Calculations on anatase titanium dioxide (space group I4<sub>1</sub>/amd) (uniaxially strained by +0.8% along [001]) with r2SCAN yield an a-axis length of 3.769 Å, a cell length c of 9.661 Å, a volumetric mass density of 3.865 g/cm³, an average nearest-neighbour interatomic distance of 1.931 Å, a shortest O nearest-neighbour distance of 1.931 Å and a longest center-to-vertex distance in the O coordination polyhedron of 1.993 Å. As measured, unstrained TiO2 (anatase, I41/amd) has a = 3.78, c = 9.51 Å (300 K) and a density of 3.9 g/cm³ (specific gravity).

With MACE-MPA-0 (machine-learned potential), we obtain for In<sub>3</sub>AlP<sub>2</sub>Sb<sub>2</sub> (space group Pm) a θ<sub>D</sub> from the mean sound velocity of 239.2 K.

With PBEsol, we obtain for Ag<sub>2</sub>CuIn (space group F-43m) a C<sub>13</sub> of 74.28 GPa, a C<sub>33</sub> of 185.3 GPa, a C<sub>44</sub> of 17.63 GPa, an intraband plasma frequency ω<sub>p</sub> (E ∥ ab) of 8.658 eV, an ω<sub>p</sub> ∥ c of 8.667 eV and a ρ<sub>0λ</sub> within the basal plane of 8.771 10⁻¹⁶ Ω m².

Calculations on InGeS<sub>3</sub> (space group P-31m) with evGW@r²SCAN yield a calculated direct band gap of 3.087 eV.

Calculations on Zr<sub>3</sub>NbCN<sub>3</sub> (space group Amm2) with HSE06 (remark: doubtful: it includes the strain energy of another functional's geometry) yield an E<sub>form</sub> of -1.49 eV per atom.

Calculations on MnP-type WP (space group Pnma) (+1.5% biaxial strain in the (001) plane) with LDA yield a DOS near E<sub>F</sub> (about ±0.2 eV) of 0.454 states/eV per atom.

With r2SCAN, we obtain for Zr<sub>4</sub>C<sub>2</sub>SSe (space group P-6m2) a volumetric mass density of 6.486 g/cm³, an average nearest-neighbour interatomic distance of 2.436 Å, an a-axis length of 3.453 Å, a cell length c of 12.39 Å and a mean distance between the zirconium site and the 3 closest atoms of 2.334 Å.

With MACE-MPA-0 (machine-learned potential), we obtain for Zn<sub>2</sub>GeSiSb<sub>3</sub>As (space group P1) an E<sub>form</sub> of -0.02 eV per atom.

With SG4, we obtain for NaGaSe<sub>2</sub>S (space group Cm) an atomic volume of 23.2 Å³/atom.

With r2SCAN, we obtain for VAlO<sub>2</sub> (space group R-3m) (remark: doubtful: the cells may be in different spin or electronic states, so their differences needn't come from the stated change) a DOS near E<sub>F</sub> (about ±0.2 eV) of 0.566 states/eV per atom and a Fermi velocity averaged over the Fermi surface of 2.740 10⁵ m/s.

Calculations on SrMg<sub>2</sub>Zn<sub>2</sub>Ga<sub>2</sub> (space group R-3m) with PBEsol yield a C<sub>33</sub> of 80.51 GPa, a C<sub>44</sub> of 34.96 GPa, a ν (Hill average) of 0.188, a polycrystalline P-wave velocity of 4.735 km/s, a transverse elastic wave velocity in the polycrystal of 2.934 km/s and a θ<sub>D</sub> from the mean sound velocity of 350.2 K.

Calculations on Ag2HgPbSTe3 (space group Cm) with r2SCAN yield an E<sub>form</sub> of -0.15 eV per atom.

With r²SCAN+D3(BJ), we obtain for Bi<sub>3</sub>SbTe<sub>6</sub> (space group Cm) a maximum zone-centre phonon frequency ω<sub>max</sub> of the modelled cell of 158.3 cm⁻¹ and a ΔH<sub>mix</sub> relative to Bi<sub>2</sub>Te<sub>3</sub> (R3m) and Sb<sub>2</sub>Te<sub>3</sub> (R3m) of 1.272 meV/atom.

With PET-OMat-S (machine-learned potential), we obtain for CaLa<sub>2</sub>Ir (space group R-3m) a Hill shear modulus of 10.46 GPa, a modulus of elasticity (Hill average) of 27.22 GPa, a C<sub>11</sub> of 51.60 GPa, a C<sub>12</sub> of 17.88 GPa, a C<sub>13</sub> of 13.20 GPa and a C<sub>33</sub> of 26.55 GPa.

Calculations on Ga2Al3As3Sb2 (space group Imm2) with r2SCAN yield an atomic volume of 25.3 Å³/atom.

With HSE06, we obtain for AlB<sub>4</sub>As<sub>5</sub> (space group R3m) a calculated direct band gap of 1.653 eV.

Calculations on Ag2ScInS4 (space group I-4) with TASK yield a conduction-band effective mass of 0.96 m₀.

With HSEsol, we obtain for Nb<sub>3</sub>Zn (space group Pm-3n) a calculated bandgap of 0.00 eV.

Calculations on CdHgZn<sub>2</sub>Se<sub>4</sub> (space group P-42m) with DD-r²SCANH yield a calculated bandgap of 1.51 eV.

With r²SCAN+D3(BJ)-ATM, we obtain for MgTiPt<sub>2</sub> (space group P4/mmm) (remark: doubtful) a Fermi velocity averaged over the Fermi surface of 5.609 10⁵ m/s.

With r2SCAN, we obtain for HfPtPdCu (space group I-4m2) (+1.6% biaxial strain in the (001) plane) (remark: doubtful) a total energy per atom referenced to zero strain of 6.049 meV/atom.

With PET-MAD-S 1.6 (machine-learned potential), we obtain for SrRu<sub>2</sub>O<sub>6</sub> (space group P-31m) (+1.6% biaxial (10-10) strain at constant perpendicular cell length) a wavenumber of the lowest-lying optical phonon at the Brillouin zone centre (negative if imaginary) of 109.0 cm⁻¹.

Calculations on SrLi<sub>2</sub>GeS<sub>2</sub>Se<sub>2</sub> (space group C2) (-1% (001) biaxial strain) with PBEsol yield a static dielectric constant κ of 10.4.

With rVV10, we obtain for In<sub>3</sub>Ga<sub>5</sub>Se<sub>5</sub>S<sub>3</sub> (space group P3m1) (+1.5% biaxial (0001) strain at constant perpendicular cell length) a wavenumber of the lowest-lying optical phonon at the Brillouin zone centre (negative if imaginary) of 12.34 cm⁻¹.

With SCAN+rVV10, we obtain for Mg<sub>2</sub>Si<sub>2</sub>AsP<sub>3</sub> (space group C2) (remark: doubtful: it includes the strain energy of another functional's geometry) a ΔH<sub>mix</sub> relative to MgSiP<sub>2</sub> (I-42d) and MgSiAs<sub>2</sub> (I-42d) of 2.598 meV/atom.

Calculations on CoBiS (space group Pmn21) (+0.75% biaxial strain in the (010) plane) with SevenNet-l3i5 (machine-learned potential) yield a total energy per atom referenced to zero strain of 0.750 meV/atom and a half-trace of the in-plane stress tensor (compression negative) of 0.865 GPa.

Calculations on Ti<sub>2</sub>ZnGe<sub>3</sub> (space group Amm2) with PET-OMAD-S (machine-learned potential) yield a compression modulus of 115 GPa.

Calculations on Mg<sub>2</sub>HgGe (space group Fm-3m) with HSE06 yield an atomic volume of 20.2 Å³/atom.

With LDA, we obtain for Ti<sub>3</sub>CuAl<sub>2</sub> (space group P4/mmm) an E<sub>form</sub> of -0.32 eV per atom.

Calculations on Ti<sub>3</sub>S<sub>2</sub>Se<sub>4</sub> (space group P-3m1) with optB88-vdW yield an E<sub>form</sub> of -1.29 eV per atom.

Calculations on Ca<sub>2</sub>ZnIn<sub>3</sub> (space group Cm) with PBEsol yield an a-axis length of 11.11 Å, a lattice constant b of 4.777 Å, a cell length c of 7.532 Å, a volumetric mass density of 5.497 g/cm³, an average nearest-neighbour interatomic distance of 2.912 Å and an angle β between the conventional lattice vectors a and c of 132.2 °.

With r²SCAN+D3(BJ)+SOC, we obtain for TaPt<sub>2</sub>S<sub>3</sub>TeSe<sub>2</sub> (space group Cm) (remark: doubtful: it includes the strain energy of another functional's geometry) an E<sub>form</sub> of -0.60 eV per atom.